* ordered Ta₀.₂₅Nb₀.₇₅S₂ (C2/m): rVV10 mean density of states in a window of roughly ±0.4 eV centred on EF 0.542 states/eV per atom, G_VRH 30.04 GPa, Hill Young's modulus EH 74.40 GPa, νH 0.238
* LaAuSe₂ (Pnnm): Hartree-Fock calculated energy gap 7.70 eV
* TiNbMo₄ (F4̄3m): SevenNet-0 (machine-learned potential) cell volume per atom 17.3 Å³ per atom
* ordered Na₀.₅Li₀.₅ZnI₃ (Cm): GGA-PBEsol formation energy from the elements -0.99 eV/atom
* Au₂MnGeSe₄ (I4̄2m): GGA-PBEsol cell volume per atom 24.3 Å³ per atom
* Nb₂W₂VC₅ (P3m1): r²SCAN cell volume per atom 10.6 Å³ per atom
* D022 NbGa₃: r²SCAN cell length a 3.791 Å, lattice parameter c 8.721 Å, mass per unit volume 8.004 g/cm³, average nearest-neighbor distance 2.681 Å, min. Ga–1NN distance 2.681 Å, distance from Ga to its farthest first-shell neighbor 2.889 Å; vs observed: a = 3.79, c = 8.74 Å (diffraction)
* magnesium orthosilicate (Mg₂SiO₄) (P3̄m1), +1.2% axial strain in the [11̄00] direction: r²SCAN lowest Γ-point phonon frequency excluding acoustic modes (imaginary reported as negative) 155.1 cm⁻¹, mean high-frequency relative permittivity 2.708, polarization-averaged long-wavelength refractive index 1.645; vs observed: unstrained Mg2SiO4 (olivine): refractive index = 1.651 (at 589 nm, mean index)
* Ca2RhCuGa (Imm2), at 0.5 GPa: HISS mean density of states in a window of roughly ±0.2 eV centred on EF 0.350 states/eV per atom
* ordered In₀.₅Ga₀.₁₂₅Al₀.₃₇₅P (I4̄m2): GGA-PBEsol formation energy from the elements -0.36 eV/atom
* ScPdP (F4̄3m): GGA-PBEsol cell volume per atom 17.3 Å³ per atom
* CaIrSn (P4/nmm): PET-OMat-S (machine-learned potential) cell volume per atom 23.6 Å³ per atom
* ordered Cd₀.₂₅Hg₀.₇₅Te (R3m): GAM cell volume per atom 39.3 Å³ per atom
* In₃Al₃P₅Bi (P3m1): GGA-PBEsol calculated energy gap 0.00 eV
* YScSi₂ (Amm2): GGA-PBEsol lowest Γ-point phonon frequency excluding acoustic modes (imaginary reported as negative) 171.2 cm⁻¹
* ordered Sn₀.₅Ge₀.₅ (P3m1), pressure: 3 GPa: r²SCAN mean density of states in a window of roughly ±0.2 eV centred on EF 0.117 states/eV per atom
* VPd₂Au (P4/mmm), -0.75% axial strain in the [100] direction: r²SCAN mean density of states in a window of roughly ±0.2 eV centred on EF 0.830 states/eV per atom, Fermi-surface average of vF 4.348 10⁵ m/s, strain energy per atom 0.632 meV per atom, tension-positive uniaxial stress -1.819 GPa
* ScSbO4 (Cmmm), on the lattice of ScBiO4: PET-OMAD-S (machine-learned potential) (remark: without LO-TO splitting) top zone-centre optical mode 650 cm⁻¹
* CuGaTeS (Cc): PET-MAD-S 1.6 (machine-learned potential) cell volume per atom 22.7 Å³ per atom
* La₄NiPt₃Si₄ (C2), pressure: 1 GPa: r²SCAN calculated energy gap 0.00 eV
* InAlBP₃ (Pmn2₁): B1WC calculated minimum direct energy gap 1.306 eV
* Li2MgCl4 (Cmmm): GGA-PBEsol Debye temperature from elastic constants 336.4 K
* ZnPbHg₂SeTe₃ (Pmm2): MACE-MPA-0 (machine-learned potential) formation energy from the elements -0.26 eV/atom
* Y2PtCd (Fm-3m): DFT-LDA calculated energy gap 0.00 eV
* ordered YNiGe₀.₅Si₀.₅ (P6̄m2): HSE cell volume per atom 17.8 Å³ per atom
* Tl4SbBi3 (P-43m): TASK mean density of states in a window of roughly ±0.2 eV centred on EF 0.131 states/eV per atom
* Ca₅B₃O₉F (Cm), +0.75% axial strain in the [010] direction: r²SCAN strain energy per atom 0.286 meV per atom, tension-positive uniaxial stress 0.974 GPa
* cadmium diphosphide (CdP₂) (I4₁22): r²SCANh calculated energy gap 1.50 eV; vs observed: CdP2 (P43212): band gap = 2.02 eV (single crystal, 293 K)
* Be5SSe4 (R3m): r²SCAN conduction-band effective mass 0.35 mₑ
* NaKSe (F4̄3m): r²SCAN formation energy from the elements -1.22 eV/atom
* Co₃PtN (Pm3̄m), (001) in-plane biaxial strain of +2%, no out-of-plane cell relaxation: GGA-PBEsol magnetic moment per atom 1.02 Bohr magnetons per atom
* lead hafnate (PbHfO₃) (R3m), pressure: 15 GPa: MS-B86bl cell volume per atom 13.2 Å³ per atom; vs observed: PbHfO3 (Pbam) at ambient pressure: volume = 13.97 Å³/atom (diffraction)